DFT results

cubic RuLu3H8 in Pm-3m by PBE → mean atomic volume 9.5 Å³ per atom
orthorhombic ZrCuKSe3 in Cmcm by HSE06 → mean atomic volume 24.6 Å³ per atom
rhombohedral Ge2TeBr2 in R-3m by vdW-DF-cx → mean atomic volume 28.1 Å³ per atom
LaIrAs in I41md by r2SCAN → mean atomic volume 22.1 Å³ per atom
orthorhombic GaTh in Cmcm by r2SCAN → mean atomic volume 25.8 Å³ per atom; vs expt.: GaTh (Pnma): volume 25.58 Å³/atom (diffraction)
hexagonal Zr5SiBi3 in P63/mcm by r²SCAN+rVV10 → mean atomic volume 21.9 Å³ per atom
Sc3Ni15Rh5P6 in R3m by PBEsol → mean atomic volume 12.2 Å³ per atom
rhombohedral rubidium lead trichloride in R3c by r²SCAN+rVV10 → mean atomic volume 33.5 Å³ per atom
goethite (iron oxyhydroxide) by r2SCAN → mean atomic volume 8.7 Å³ per atom; vs expt.: volume 8.63 Å³/atom (273 K, diffraction)
cubic SnAc3 in Pm-3m by r2SCAN → mean atomic volume 37.7 Å³ per atom
BaBi2 in P21/m by r²SCAN+rVV10 → mean atomic volume 37.4 Å³ per atom
tetragonal MoCu2Te4 in I-42m by r2SCAN → mean atomic volume 29.0 Å³ per atom
tetragonal lithium tetraborate in I41cd by r²SCAN+rVV10 → mean atomic volume 8.7 Å³ per atom; vs expt.: volume 8.85 Å³/atom (diffraction)
cubic mercury thiogallate in Fd-3m by r2SCAN → mean atomic volume 20.3 Å³ per atom; vs expt.: HgGa2S4 (I-4): volume 22.21 Å³/atom (diffraction)
tetragonal Mg2LaLi in P4/mmm by PBEsol → mean atomic volume 24.8 Å³ per atom
monoclinic NbO4Cl in P21 by r²SCAN+rVV10 → mean atomic volume 14.3 Å³ per atom